{"formula": "lithium cadmium chloride Li2CdCl4", "sg": "R-3m", "xc": "r²SCAN+rVV10", "magnetic moment per atom [μB/atom]": 0.00}
{"formula": "Hf-Mn-In-Pb compound Hf2MnInPb2", "sg": "P4/mmm", "xc": "r²SCAN", "density [g/cm³]": 10.59, "cohesive energy (E_coh) [eV atom⁻¹]": 3.97, "density of states at the Fermi energy [per eV per atom]": 0.553}
{"formula": "HfSeS", "sg": "F-43m", "case": "(110) surface", "xc": "r²SCAN+rVV10", "surface energy [J/m2]": 0.87}
{"formula": "rutile-type FeO2 (110)", "xc": "the study of adsorption in HSE06 (starting from r²SCAN's structures)", "E_ads of H2O (HSE06) [eV]": -0.65}
{"formula": "hafnium gallium nitride Hf2GaN", "sg": "P63/mmc", "xc": "r²SCAN", "Wulff shape elongation": 1.35, "Wulff shape flatness": 1, "Wulff area fraction of the main facet family [%]": 45, "surface energy weighted by Wulff facet area fractions [J/m2]": 1.91, "5 nm particle formation energy [eV atom⁻¹]": -0.980, "equilibrium morphology sphericity": 0.93}
{"formula": "AcPd2Cd2", "sg": "I4/mmm", "xc": "r²SCAN", "formation energy per atom [eV atom⁻¹]": -0.63}
{"formula": "rhodium thallium silicide Rh2TlSi", "sg": "Pmmn", "xc": "r²SCAN", "formation energy per atom [eV atom⁻¹]": -0.51}
{"formula": "β-AgAlO2", "xc": "HSE06", "computed band gap [eV]": 2.39, "measured": "band gap = 2.95 eV (powder)"}
{"formula": "GaN (2H polytype, 20 µm layer, dopant conc. 4E+15 cm⁻³)", "xc": "PBE bands corrected to HSE06 with PBE electron-phonon scattering, in energy-diffusion and device equations", "VBD [V]": 2220, "critical field Ec [MV/cm]": 1.89}
{"formula": "thorium silicide ThSi2", "sg": "I41/amd", "xc": "r²SCAN", "atomic volume [Å3/atom]": 20.5, "measured": "volume = 20.35 Å³/atom (diffraction)"}
{"formula": "Ac8As8O25", "sg": "P1", "xc": "LDA", "density [g/cm³]": 7.44}
{"formula": "Ca-Ag compound CaAg", "sg": "Cmcm", "case": "(010) facet", "xc": "RPBE", "RPBE ΔE_ads(*O) [eV]": -1.17}
{"formula": "Cl2S2Ta", "sg": "C2/m", "xc": "HSE06", "computed band gap [eV]": 2.17}
{"formula": "iridium telluride IrTe2", "sg": "C2/m", "xc": "r²SCAN", "magnetic moment per atom [μB/atom]": 0.00}
{"formula": "lanthanum osmium germanide LaOsGe", "sg": "P4/nmm", "xc": "r²SCAN", "magnetic moment per atom [μB/atom]": 0.00}
{"formula": "MgZn2CdSe4-on-Ga3InAs4 stack (Ga3InAs4 strain +0.8%, cation-first sequence)", "xc": "PBEsol", "barrier strain magnitude [%]": 0.144}